compound, symmetry, case, method, average volume per atom [A^3/atom], experiment
beta′-AgZn, Pm-3m, -1.5% biaxial strain in the (001) plane, DFT (PBEsol), 15.1, unstrained AgZn (Pm-3m): volume 15.72 Å³/atom (diffraction)
hexagonal Cr7Ru6C8, "P6/m, #175", -, DFT (PBE), 10.5, -
Sn2SSe3, P3m1, -, r²SCAN+rVV10, 24.4, -
monoclinic NiAs2, "C2/c, #15", "ε_[001] = +3%, uniaxial", DFT (PBEsol), 17.3, unstrained NiAs2 (Pnnm): volume 16.29 Å³/atom (diffraction)